Simulation summary

PBE0-1/3 gives Li4CdN2 (C2/m) (+1.2% biaxial strain in the (0001) plane) a calculated smallest direct gap of 3.760 eV and a median energy of the optical transitions of 6.540 eV. r²SCAN predicts that cubic V6CrGe (Pm-3, #200) (6 GPa) has a density of states within about 0.2 eV of the Fermi level of 0.750 states/eV per atom. r²SCAN gives monoclinic Rb2LaBiS4 (P2/m, #10) (1 GPa) a calculated band gap of 2.32 eV. SevenNet-l3i5 (machine-learned potential) gives orthorhombic Ca2CdCuO4 (Cmmm, #65) a volume of 13.4 Å³ per atom. r²SCAN predicts that rhombohedral Sc2InSe (R-3m, #166) (-1.5% uniaxial deformation along [11-20]) has a density of states within about 0.2 eV of the Fermi level of 0.521 states/eV per atom, a mean Fermi velocity of 4.106 10⁵ m/s, an energy relative to the unstrained cell of 1.177 meV/atom and a uniaxial stress, positive in tension of -1.127 GPa. SevenNet-l3i5 (machine-learned potential) gives rhombohedral V3W2 (R-3m, #166) a shear modulus (Hill average) of 44.49 GPa, a Young's modulus (Hill average) of 125.2 GPa, an elastic constant C11 of 270.1 GPa, an elastic constant C12 of 177.9 GPa, an elastic constant C13 of 210.8 GPa and an elastic constant C33 of 329.9 GPa. MS-PBEl predicts that orthorhombic Ga2In2B2AsSb5 (Pmm2, #25) (1.5 GPa) has a density of states within about 0.4 eV of the Fermi level of 0.047 states/eV per atom. GGA-PBEsol gives hexagonal Re3Fe (P63/mmc, #194) (using the Mn3Fe cell parameters) a density of states within about 0.2 eV of the Fermi level of 0.742 states/eV per atom. r²SCAN predicts that CsIn2P (I41/amd) has a calculated band gap of 0.00 eV. revTPSS predicts that monoclinic Nb2V2Pt (Cm, #8) (remark: doubtful: it includes the strain energy of another functional's geometry) has an energy relative to the P2/m order of -18.95 meV/atom. mBEEF predicts that trigonal Ce2AgAuSi2 (P3m1, #156) (remark: doubtful: the run may have ended in a false, metastable or unconverged electronic or spin state) has a density of states within about 0.2 eV of the Fermi level of 1.616 states/eV per atom, a spin polarisation near the Fermi level of 95.35 % and a largest spin moment on one atom of 0.892 μB. GGA-PBEsol gives antiperovskite Co4N a lattice constant a of 3.683 Å, a density of 8.304 g/cm³, a mean distance to the nearest neighbour of 1.994 Å, a shortest distance from Co to its first shell of neighbours of 1.841 Å and a longest distance from Co to its first shell of neighbours of 2.604 Å. In experiments on Co4N (Pm-3m), a = 3.738 Å. TASK predicts that oxammite (C2H10N2O5) has a mean electron effective mass of 2.35 electron masses. B3PW91 predicts that orthorhombic Ag2HgSnS2Se2 (Amm2, #38) has a calculated band gap of 0.98 eV. GGA-PBEsol predicts that Fe6PtPdIr2 (P4mm) (remark: not the ground state) has a formation energy of -0.02 eV per atom. HSE06+D3(BJ) gives trigonal NbSnS2Se2 (P-3m1, #164) (-0.5% biaxial strain parallel to (0001)) a calculated band gap of 0.00 eV. PBEsol+SOC gives cubic MnCo2In (Fm-3m, #225) (using the MnCo2Al cell parameters) a density of states within about 0.2 eV of the Fermi level of 0.582 states/eV per atom, a largest spin moment on one atom of 2.650 μB and a largest orbital moment on one atom, in size of 0.019 μB. GGA-PBEsol gives Cu6TaVTe8 (P-4m2) (+2% biaxial strain in the (110) plane) a hole mass (harmonic mean over directions) of 0.392 m_e, an energy relative to the unstrained cell of 4.157 meV/atom and a mean in-plane stress, positive in tension of 1.361 GPa. GGA-PBEsol predicts that Ag2ZnAl2S5 (Cm) has a calculated smallest direct gap of 1.099 eV. GGA-PBEsol gives orthorhombic GdY2Zn6Al6 (Fmmm, #69) a formation energy of -0.43 eV per atom. GGA-PBEsol predicts that tetragonal CdVO3 (I4/mcm, #140) (remark: doubtful) has a volume of 10.5 Å³ per atom. As measured, CdVO3 (Pnma) has a volume of 13.39 Å³/atom (diffraction). r²SCAN predicts that ZrTa2SiC4 (R3m) has a density of states within about 0.2 eV of the Fermi level of 0.188 states/eV per atom. HSE predicts that trigonal InAl2P2As (P3m1, #156) has a calculated band gap of 1.53 eV. GGA-PBEsol gives tetragonal NiPd2Fe (P4/mmm, #123) (+2% biaxial strain parallel to (001)) a density of states within about 0.2 eV of the Fermi level of 0.860 states/eV per atom, a mean Fermi velocity of 2.763 10⁵ m/s, a spin polarisation near the Fermi level of -66.35 %, a largest spin moment on one atom of 3.167 μB, a magnetocrystalline anisotropy (positive for an easy axis) of -0.064 meV/atom and a magnetocrystalline anisotropy per volume (positive for an easy axis) of -0.776 MJ/m³. MS1 gives tetragonal CuAuSn (I4/mmm, #139) (+2.4% uniaxial deformation along [100]) a density of states within about 0.2 eV of the Fermi level of 0.295 states/eV per atom. HSE predicts that monoclinic Pb2YNbO6 (C2/m, #12) has a calculated smallest direct gap of 3.277 eV. HSE gives cubic Sr2NCl (Fd-3m, #227) (remark: doubtful) a hole mass (harmonic mean over directions) of 2.042 m_e. HSE gives CuCo5 (Cmmm) (+2.25% biaxial strain in the (100) plane) a calculated band gap of 0.00 eV. PET-OMAD-S (machine-learned potential) gives orthorhombic HgZnSeTe (Pmn21, #31) (-0.5% uniaxial deformation along [100]) an energy relative to the unstrained cell of 0.098 meV/atom and a uniaxial stress, positive in tension of -0.225 GPa. HSE06+D3(BJ) predicts that triclinic C30H20OTe (P-1, #2) has a calculated smallest direct gap of 2.006 eV and a hole mass (harmonic mean over directions) of 3.065 m_e. SevenNet-l3i5+D3(BJ) (machine-learned potential) gives monoclinic Hf2TeOH2Br2 (Pm, #6) a volume of 18.9 Å³ per atom. rev-vdW-DF2 predicts that monoclinic S (P21/c, #14) has a mean electron effective mass of 0.79 electron masses.